DFT results

## BaSr2Mg3O6 (C2)
r²SCAN+D3(BJ)-ATM+SOC results
calculated lowest direct bandgap: 3.865 eV

## Ru3Rh2Co7 (P3m1)
PET-OMat-S (machine-learned potential) results
K0: 189 GPa

## YAlGeO5 (Pbam), ε_biax = +1.5% in the (010) plane
GGA-PBEsol results
mean atomic volume: 10.8 Å³/atom

## TiNbSn2As2 (P4mm), ε_biax = +3% in the (001) plane
r²SCAN results
a: 3.949 Å
unit cell dimension c: 8.010 Å
density ρ: 7.021 g/cm3
average nearest-neighbor distance: 2.708 Å
shortest Nb nearest-neighbour distance: 2.700 Å
longest center-to-vertex distance in the Nb coordination polyhedron: 2.991 Å

## Cd5HgS5Te (P3m1)
r²SCAN results
mean atomic volume: 27.1 Å³/atom

## Ca4AsS2Cl (I4/mmm)
GGA-PBEsol results
mean atomic volume: 23.6 Å³/atom

## CoNi2Ga (P4/mmm), -3% biaxial strain in (001), no Poisson relaxation
GGA-PBEsol results
remark: without LO-TO splitting
ω_max(Γ): 328 cm⁻¹

## MnFe5Al4 (P4/mmm)
r²SCAN results
remark: doubtful
orbital moment of the most magnetic element: 0.008 μ_B

## RhSn4 (P3121), ε_biax = +1% in the (11-20) plane
r²SCAN results
a: 6.872 Å
unit cell dimension c: 8.740 Å
density ρ: 8.127 g/cm3
average nearest-neighbor distance: 2.773 Å
shortest Sn nearest-neighbour distance: 2.739 Å
longest center-to-vertex distance in the Sn coordination polyhedron: 3.406 Å
experimental value: unstrained RhSn4 (P3121): a = 6.784, c = 8.616 Å (single crystal, 300 K, X-ray diffraction)

## AuPb (P63/mmc)
optB88-vdW results
elastic tensor component C13: 45.45 GPa
elastic tensor component C33: 94.98 GPa
elastic tensor component C44: 20.75 GPa
ν_VRH: 0.382
longitudinal wave speed cL in a polycrystal: 2.475 km s⁻¹
S-wave velocity of the polycrystalline material: 1.081 km s⁻¹

## TaNbSSe3 (P-3m1), at 8 GPa
LDA (VWN) results
DOS within ~0.4 eV of EF: 0.679 states/eV per atom

## AsS2 (P42nm)
HSE06+D3(BJ) results
calculated Eg: 0.00 eV